{"formula": "CdCl2-type nickel chloride", "sg": "R-3m, #166", "case": "biaxial ε_∥ = -3%, (0001) plane", "xc": "LDA", "hole mass (harmonic mean over directions) [m_e]": 1.137, "largest spin moment on one atom [μB]": 1.403, "measured": "unstrained NiCl2 (CdCl2 type, R-3m): ordered moment = 2.11 μB (for Ni)"}
{"formula": "rhombohedral GaBNAs", "sg": "R3m, #160", "case": "2 GPa", "xc": "PBEsol", "density of states within about 0.2 eV of the Fermi level [states/eV per atom]": 0.137}
{"formula": "tetragonal dimanganese arsenide (Mn2As)", "sg": "P4/nmm, #129", "case": "NM calculation", "xc": "LDA", "density of states within about 0.2 eV of the Fermi level [states/eV per atom]": 1.139}
{"formula": "cubic perovskite lithium barium fluoride", "xc": "LDA", "lowest optical phonon at the zone centre (negative if imaginary) [cm⁻¹]": 153.6}
{"formula": "Cd4HgSe2Te3", "sg": "Imm2", "case": "+0.5% biaxial strain in the (100) plane", "xc": "PBE", "energy relative to the unstrained cell [meV/atom]": 0.327, "mean in-plane stress, positive in tension [GPa]": 0.309}
{"formula": "orthorhombic TaNbN2", "sg": "Imm2, #44", "xc": "revPBE", "remark": "without LO-TO splitting", "highest zone-center phonon [cm⁻¹]": 575}
{"formula": "cubic Al4P3N", "sg": "P-43m, #215", "xc": "PET-OMAD-S (machine-learned potential)", "remark": "without LO-TO splitting", "highest zone-center phonon [cm⁻¹]": 513}
{"formula": "hexagonal WMoN2", "sg": "P63/mmc, #194", "xc": "rSCAN", "formation energy [eV per atom]": -0.42}
{"formula": "monoclinic Cu2NI", "sg": "C2, #5", "xc": "PBE+D3", "density of states within about 0.2 eV of the Fermi level [states/eV per atom]": 0.725, "mean Fermi velocity [10⁵ m/s]": 3.231}
{"formula": "rhombohedral In2As2AlP5", "sg": "R3m, #160", "xc": "PET-OMat-S (machine-learned potential)", "formation energy [eV per atom]": -0.04}
{"formula": "monoclinic YAl6InN8", "sg": "C2/m, #12", "case": "12 GPa", "xc": "PBE", "lattice constant a [Å]": 9.323, "lattice constant b [Å]": 4.331, "lattice constant c [Å]": 8.532, "density [g/cm³]": 5.177, "mean distance to the nearest neighbour [Å]": 2.013, "mean distance from the Al site to its 6 nearest neighbours [Å]": 2.109}
{"formula": "trigonal Ga5InN6", "sg": "P3m1, #156", "xc": "r2SCAN", "remark": "doubtful: it includes the strain energy of another functional's geometry", "formation energy [eV per atom]": -0.51}
{"formula": "Mn6SnGeC2", "sg": "P4/mmm", "case": "+1% uniaxial strain along [001]", "xc": "SevenNet-0 (machine-learned potential)", "volume [Å³ per atom]": 11.5}
{"formula": "Mg3Zn5Se8", "sg": "Pm", "xc": "LAK", "remark": "doubtful: it includes the strain energy of another functional's geometry", "formation energy [eV per atom]": -1.09}
{"formula": "tetragonal CdHgBr4", "sg": "P-4m2, #115", "xc": "PBE+D3(BJ)", "mean electronic relative permittivity": 4.313, "long-wavelength refractive index (mean over directions)": 2.077}
{"formula": "monoclinic AuNaTe4", "sg": "P2/c, #13", "case": "4 GPa", "xc": "r2SCAN", "longest distance from Te to its first shell of neighbours [Å]": 2.760, "change in volume [%]": -14.36}
{"formula": "Ru2GeSi", "sg": "P4/mmm", "case": "at 8 GPa", "xc": "PBE", "density of states within about 0.2 eV of the Fermi level [states/eV per atom]": 0.149, "mean Fermi velocity [10⁵ m/s]": 8.943}
{"formula": "rhombohedral SnPbSSe", "sg": "R3m, #160", "xc": "PBEsol", "volume [Å³ per atom]": 25.9}
{"formula": "PtCu3Sn4", "sg": "P2/m", "xc": "PET-OMat-S (machine-learned potential)", "shear modulus (Hill average) [GPa]": 28.97, "Young's modulus (Hill average) [GPa]": 78.04}
{"formula": "Cu3Au-type PtCu3", "xc": "r2SCAN+rVV10", "remark": "doubtful", "mean Fermi velocity [10⁵ m/s]": 6.351}
{"formula": "MoWS4", "case": "sheet", "xc": "HSEsol", "electron affinity [eV]": 4.03}
{"formula": "rhombohedral FeCr3S8", "sg": "R-3, #148", "xc": "PBEsol", "formation energy [eV per atom]": -0.58}
{"formula": "orthorhombic BaTiSe2H2", "sg": "Pmm2, #25", "xc": "PBEsol", "electron effective mass [electron masses]": 0.62}
{"formula": "InGaSTe", "sg": "Fmmm", "case": "at 1 GPa", "xc": "r2SCAN", "volume [Å³ per atom]": 26.8}
{"formula": "tetragonal CdHgSTe", "sg": "P4/mmm, #123", "xc": "PBEsol", "volume [Å³ per atom]": 23.9}
{"formula": "monoclinic CdSbS2Br", "sg": "C2/m, #12", "case": "ε_[100] = -1.5%, uniaxial", "xc": "PET-MAD-S 1.6 (machine-learned potential)", "volume [Å³ per atom]": 25.1, "measured": "unstrained CdSbS2Br (C2/m): volume = 24.56 Å³/atom (293 K, diffraction)"}
{"formula": "orthorhombic Sr2OCl2", "sg": "Cmmm, #65", "case": "6 GPa", "xc": "r2SCAN", "electron effective mass [electron masses]": 0.60}
{"formula": "rhombohedral ScYO3", "sg": "R3c, #161", "xc": "PW91", "remark": "doubtful", "hole mass (harmonic mean over directions) [m_e]": 1.855}
{"formula": "tetragonal LaMn4Ga8", "sg": "I4/mmm, #139", "xc": "PW91", "density of states within about 0.4 eV of the Fermi level [states/eV per atom]": 0.578, "spin polarisation near the Fermi level [%]": -17.42, "largest spin moment on one atom [μB]": 2.288}
{"formula": "monoclinic AlBN2", "sg": "C2/m, #12", "xc": "LDA+SOC", "formation energy [eV per atom]": -1.04}
{"formula": "tetragonal La3Si2N3O4", "sg": "I-4m2, #119", "case": "using the La3Ti2N3O4 cell parameters", "xc": "PBE", "mean distance to the nearest neighbour [Å]": 2.156, "mean distance from the Si site to its 5 nearest neighbours [Å]": 1.945}
{"formula": "CuAu-I-type Ga2AsSb", "case": "biaxial ε_∥ = +1.2%, (001) plane", "xc": "LDA", "remark": "without LO-TO splitting", "highest zone-center phonon [cm⁻¹]": 240}